Calculated properties

ordered AsGaS1.5Te1.5 in #160, (0001) biaxial strain, ε = +1% by r²SCAN+rVV10 -> lattice constant a 3.818 Å, lattice constant c 55.95 Å, density 5.420 g/cm³, mean distance to the nearest neighbour 2.658 Å, shortest distance from S to its first shell of neighbours 2.456 Å, longest distance from S to its first shell of neighbours 2.776 Å
ZrAuSb in #62 by PET-MAD-S 1.6 (machine-learned potential) -> volume 21.6 Å³/atom
Ni3Sb2 in Ibam by MACE-MPA-0 (machine-learned potential) (remark: without LO-TO splitting) -> top optical phonon 284 cm-1
Ag2InGa4 in #12 by PET-MAD-S 1.6 (machine-learned potential) -> energy of formation 0.09 eV/atom
CdS (cadmium(II) sulfide) in #156 by PBEsol -> calculated band gap 1.02 eV; vs experiment: CdS (phase not stated): band gap = 2.47 eV (hexagonal, 6mm symmetry)
LaHfSbO6 in #149, (11-20) biaxial strain, ε = +1% by HSE06 -> calculated band gap 5.19 eV
SnB2VO6 in #148, uniaxial [0001] strain of -1.6% by SevenNet-l3i5 (machine-learned potential) -> energy relative to the unstrained cell 0.629 meV/atom, uniaxial stress, positive in tension -1.136 GPa
Sr2FeAsO6 in #87, ferromagnetic (001) planes stacked antiferromagnetically by PBEsol+SOC -> largest spin moment on one atom 3.794 μB, largest orbital moment on one atom, in size 0.021 μB, energy relative to the ferromagnetic start -144.0 meV per Fe atom
Ti4C3O in R-3m by vdW-DF-C09 -> calculated band gap 0.00 eV
ordered Sc0.2In0.4Ga0.4N in #160 by r2SCAN -> mean electron mass 0.17 m_e
8H-silicon carbide in #186, (11-20) biaxial strain, ε = -1.6% by r2SCAN -> volume 10.1 Å³/atom; vs experiment: unstrained SiC (8-layer polytype, P63mc): volume = 10.34 Å³/atom (diffraction)
MgTaCoAu in P4mm by PBEsol+DMFT -> calculated band gap 0.00 eV